Simulation summary

| crystal | symmetry | case | method | remark | result | experimental value |
|---|---|---|---|---|---|---|
| Ta₃LaO₉ | C2/m | uniaxial strain ∥ [001]: +1.6% | SevenNet-0 (machine-learned potential) | - | energy relative to the unstrained cell 1.869 meV/atom; uniaxial stress, positive in tension 2.640 GPa | - |
| Sn₅SbAs₆ | Cm | (100) in-plane biaxial strain of -1% | DFT (PBE) | - | volume 25.9 Å³ per atom | - |
| CdGeTeSe | P-6m2 | - | vdW-DF-C09 | - | energy of formation -0.09 eV per atom | - |
| ordered SrHf₀.₅Ti₀.₅O₃ | Amm2 | - | DFT (PBEsol) | - | volume 12.9 Å³ per atom | - |
| Ga₂LiAs₂ | Cmmm | - | DFT-LDA | doubtful | density of states within about 0.2 eV of the Fermi level 0.416 states/eV per atom | - |
| PtSr₂SO₆ | C2/m | - | SevenNet-l3i5 (machine-learned potential) | - | volume 14.5 Å³ per atom | - |
| orthorhombic MgSiN2 | Pna21 | +3% uniaxial strain along [100] | DFT (PBEsol) | - | lattice constant a 5.435 Å; lattice constant b 6.389 Å; lattice constant c 4.979 Å; density 3.089 g/cm³; mean distance to the nearest neighbour 1.830 Å; shortest distance from N to its first shell of neighbours 1.738 Å | MgSiN2 (Pna21): a = 5.272, b = 6.473, c = 4.986 Å (300 K, time-of-flight neutron powder diffraction, on the paper's own axes); unstrained MgSiN2 (Pna21): density = 3.12 g/cm³ (X-ray density, X-ray powder diffraction) |
| TaWS₃Te | P3m1 | - | PBE+D3(BJ) | - | energy of formation -0.79 eV per atom | - |
| Co2ZrSi2 | I4/mmm | -3% biaxial strain in the (110) plane | DFT (PBEsol) | - | theoretical band gap 0.00 eV | - |
| GeScSbSe₄ | I-4m2 | +2.4% strain along the [001] axis, no transverse cell relaxation | DFT (PBEsol) | - | mean distance to the nearest neighbour 2.737 Å; shortest distance from Ge to its first shell of neighbours 2.777 Å; longest distance from Ge to its first shell of neighbours 2.918 Å | - |
| ordered W₀.₅Mo₀.₅O₃ | P4/mmm | - | DFT (PBE) | without LO-TO splitting | top optical phonon 967 cm⁻¹ | - |
| W2MoSi4Ge2 | C2 | -2.4% biaxial strain in the (001) plane | LAK | - | theoretical smallest direct gap 0.771 eV | - |
| fcc cobalt metal | - | - | DFT (PBE) | - | volume 10.9 Å³ per atom | volume = 11.17 Å³/atom (diffraction) |
| GaInO₃ | R-3 | (0001) in-plane biaxial strain of +1% | GLLB-SC | - | theoretical band gap 3.55 eV | unstrained GaInO3 (β-Ga2O3 type, C2/m): band gap = 3.3 eV (approximate) |
| NiPtCoFe₅ | P4/mmm | uniaxial strain ∥ [010]: -1.6% | DFT (PBEsol) | - | lattice constant c 7.270 Å; density 10.50 g/cm³; mean distance to the nearest neighbour 2.472 Å; shortest distance from Pt to its first shell of neighbours 2.537 Å; longest distance from Pt to its first shell of neighbours 2.653 Å; mean transverse strain 0.753 % | - |
| In4SbAs3 | P-43m | - | hybrid DFT (HSE06) | - | theoretical smallest direct gap 0.401 eV | - |
| Ga₇Cs | R-3m | uniaxial strain ∥ [1-100]: -3% | DFT (PBEsol) | - | volume 22.7 Å³ per atom | unstrained Ga7Cs (R-3m): volume = 22.97 Å³/atom (diffraction) |
| ordered Hf₀.₅Zr₀.₅Se₂ | P2₁/c | - | DFT (PBEsol) | - | energy relative to the R-3m structure -138.1 meV/atom | - |
| Sn₃Y | Fm-3m | - | PET-OMat-S (machine-learned potential) | - | volume 28.0 Å³ per atom | - |
| Hf3Zr3N4O6 | Cm | +2.25% shear strain between [001] and [100] | HSE06@PBE | - | theoretical band gap 4.21 eV | - |
| FeNi | Pmmn | - | DFT (PBEsol) | - | density 8.811 g/cm³; mean distance to the nearest neighbour 2.436 Å; lattice constant a 2.495 Å; lattice constant b 3.415 Å; lattice constant c 5.066 Å; mean distance from the Fe site to its 12 nearest neighbours 2.489 Å | FeNi (tetrataenite, P4/mmm): density = 8.275 g/cm³ (calculated from cell) |
| HgMnBa₂S₄ | P4/mmm | treated as non-magnetic | r²SCAN+rVV10 | - | density of states within about 0.4 eV of the Fermi level 0.718 states/eV per atom | - |
| ordered NaCl₀.₇₅Br₀.₂₅ | I4/mmm | - | DFT (PBE) | - | energy of formation -1.78 eV per atom | - |
| Co₇Ta | P4/mmm | at the lattice parameters of MnCo₇ | DFT (PBEsol) | - | largest spin moment on one atom 1.657 μB | - |
| ordered AlAs₀.₅Sb₀.₅ | P-4m2 | - | DFT (r2SCAN) | - | energy of formation -0.41 eV per atom | - |
| ordered In₀.₂Ga₀.₄Al₀.₄P | Imm2 | (010) in-plane biaxial strain of -3.6% | vdW-DF-cx | - | mean electron mass 0.37 electron masses | - |
| CdAgLi₂ | F-43m | - | PET-OMat-S (machine-learned potential) | - | lowest optical phonon at the zone centre (negative if imaginary) 112.4 cm⁻¹ | - |
| GeSi2O6 | C2 | - | GW (G0W0 from PBE) | - | theoretical band gap 7.66 eV | - |
| BiAgO₂ | R-3m | - | DFT (r2SCAN) | - | lowest optical phonon at the zone centre (negative if imaginary) 13.19 cm⁻¹; mean electronic relative permittivity 5.992; long-wavelength refractive index (mean over directions) 2.448; birefringence (extraordinary less ordinary index) -0.266 | - |
| CuBiTe2 | R3m | at 3 GPa | PET-MAD-S 1.6 (machine-learned potential) | doubtful: it relaxed to a cell whose proportions differ from the given one's by over 8% | volume 30.8 Å³ per atom | - |
| HgMnSSe | P3m1 | - | DFT (PBEsol) | - | largest spin moment on one atom 4.033 μB | - |
| pyrite-type palladium diselenide | - | (001) plane strained biaxially by +4.5%, remaining dimensions unchanged | rVV10 | - | density of states within about 0.4 eV of the Fermi level 0.607 states/eV per atom; energy relative to the unstrained cell 38.26 meV/atom; mean in-plane stress, positive in tension 5.689 GPa | - |